Computed values

Mg₂InTaO₆ [R3, No. 146] / DFT (r2SCAN) / elastic shear modulus 79 GPa / elastic modulus (E) 203 GPa
Zr₂Zn₃Al(022̄1) [R3̄m, No. 166] / DFT (r2SCAN) / vacuum work function 4.0 eV
CaRhAs₂ [Cmcm, No. 63], neutral calcium monovacancy (V_{Ca}) / DFT (r2SCAN) / total magnetic moment change ΔM upon vacancy formation 0.00 Bohr magnetons
Mg2Si [Fm-3m] / r²SCAN+rVV10 / formation energy from the elements -0.2 eV/atom; vs measured: formation enthalpy -67 kJ/mol
La3SbSe2 [Immm] / r²SCAN+rVV10 / minimum swap energy ΔE_swap over pairs of unlike atoms 6.78 eV
Zn₃WN₄ [Pmn2₁, No. 31], neutral nitrogen monovacancy (V_{N}) / DFT (r2SCAN) / total magnetic moment change ΔM upon vacancy formation 1 Bohr magnetons
LiCuP [P4/nmm], (001) surface / DFT (r2SCAN) / specific surface energy 0.5 J/m2
La₂MgSnO₆ [P2₁/c, No. 14] / hybrid DFT (HSE06) / theoretical lowest direct bandgap 6.07 eV / theoretical density 6.63 g/cm3 / energy relative to competing phases 1 meV atom⁻¹
CsCuS₄ [P2₁2₁2₁, No. 19] / r²SCAN+rVV10 / theoretical density 3.53 g/cm3 / energy relative to competing phases 5 meV atom⁻¹ / atomization energy per atom 3.42 eV/atom
La₂Ni₃Ir(213̄1) [R3̄m, No. 166], no spin / DFT (r2SCAN) / vacuum work function 2.7 eV
Ta₂Nb₈C₉ [C2, No. 5], no spin / DFT (r2SCAN) / average volume per atom 12 Å³/atom
RbCu₄S₃(102) [P4/mmm, No. 123] / DFT (r2SCAN) / specific surface energy 0.3 J/m2
BaAu₅ [P6/mmm, No. 191] / DFT (r2SCAN) / average volume per atom 22 Å³/atom; vs measured: volume 21.23 Å³/atom (diffraction)
delafossite AgInO₂ / DFT (r2SCAN) / formation energy from the elements -1.2 eV/atom
Cd3V2O8 [Pmc21] / DFT (r2SCAN) / theoretical density 5.17 g/cm3 / energy relative to competing phases 20 meV atom⁻¹ / atomization energy per atom 4.73 eV/atom
Ba₂PdAl [R3m, No. 160] / optB86b-vdW / net magnetic moment μ 0.0 μB per atom
RaRuO₃ [Pm3̄m, No. 221] / DFT (r2SCAN) / theoretical density 9.22 g/cm3 / energy relative to competing phases 83 meV atom⁻¹ / atomization energy per atom 5.16 eV/atom / density of states at the Fermi level 0.26 per eV per atom
chalcopyrite BeSiN2 [I-42d] / DFT (r2SCAN) / theoretical density 3.25 g/cm3 / energy relative to competing phases -141 meV atom⁻¹ / atomization energy per atom 5.91 eV/atom; vs measured: BeSiN2 (wurtzite, P63mc): density 3.24 g/cm³ (X-ray density)
MgCdS2 [P-4m2], C on S's site / the study of a defect (r²SCAN, against HSE06's band edges) / E_form (mid-gap Fermi level, growth conditions favoring the defect) 5.14 eV
Pb4GeTeS4 [R3m], (10-17) surface / r²SCAN+rVV10 / specific surface energy 0.4 J/m2
Mn₂₈Ni [I4̄3m, No. 217] / DFT (r2SCAN) / average volume per atom 14 Å³/atom
Cu₂PS₄ [I4̄, No. 82] / DFT (r2SCAN) / elastic shear modulus 26 GPa / elastic modulus (E) 68 GPa
Ru₃Al₂Ge(101̄3) [P3̄m1, No. 164] / DFT (r2SCAN) / vacuum work function 4.6 eV
Ca₂Al₂O₅ [Ima2, No. 46] / r²SCAN+rVV10 / elastic shear modulus 86 GPa / elastic modulus (E) 219 GPa
CuBe₂GaTe₄ [I4̄2m, No. 121] / DFT (r2SCAN) / minimum swap energy ΔE_swap over pairs of unlike atoms 0.18 eV
ZnAl₂ [P3̄m1, No. 164] / DFT (r2SCAN) / theoretical density 4.26 g/cm3 / energy relative to competing phases 26 meV atom⁻¹ / atomization energy per atom 2.86 eV/atom / density of states at the Fermi level 0.33 per eV per atom
BaIn₂P₂ [P2₁/m, No. 11], neutral indium monovacancy (V_{In}), In-rich / DFT (r2SCAN) / energy of formation 2.1 eV
Ca2Pt4Al3 [Cmce], (010) surface / DFT (r2SCAN) / E_ad of F using r²SCAN -2.097 eV
Zn₁₆NbW₇O₃₂ [C2, No. 5] / r²SCAN+U / formation energy from the elements -1.8 eV/atom
Ag₂MgGeTe₄ [I4̄2m, No. 121] / HSE06 with spin-orbit coupling where it matters, at 300 K / hole density-of-states effective mass (HSE06) 0.36 m_e
YHfN2 [R-3m], (10-17) surface / DFT-PBEsol / specific surface energy 1.9 J/m2
InGeSe [R-3m], (0001) surface / DFT (r2SCAN) / specific surface energy 0.0 J/m2